{"compound": "MnTh2N4", "space_group": "I4/mmm, no. 139", "method": "r²SCAN", "volume [A^3/atom]": 12.9}
{"compound": "Zn2SiO4", "space_group": "R-3, no. 148", "measured": "volume = 12.52 Å³/atom (diffraction)", "method": "r²SCAN", "volume [A^3/atom]": 12.4}
{"compound": "cubic VN", "system": "spin-restricted", "measured": "VN (face centred cubic, Fm-3m): formation enthalpy = -218 kJ/mol", "method": "r²SCAN", "ΔEf [eV per atom]": -1.15}
{"compound": "Ti2ZnN", "space_group": "P63/mmc, no. 194", "method": "GGA-PBE", "net magnetic moment μ [μB/atom]": 0.00}
{"compound": "La3ScO6", "space_group": "R-3, no. 148", "method": "HSE", "ΔEf [eV per atom]": -3.57}
{"compound": "ZrSnF6", "space_group": "R-3, no. 148", "method": "r²SCAN", "ΔEf [eV per atom]": -3.35}
{"compound": "Na2MgCl4", "space_group": "Pbam", "method": "GGA-PBE", "incompressibility [GPa]": 26}
{"compound": "RaYCuSe3", "space_group": "Cmcm", "method": "r²SCAN", "net magnetic moment μ [μB/atom]": 0.00}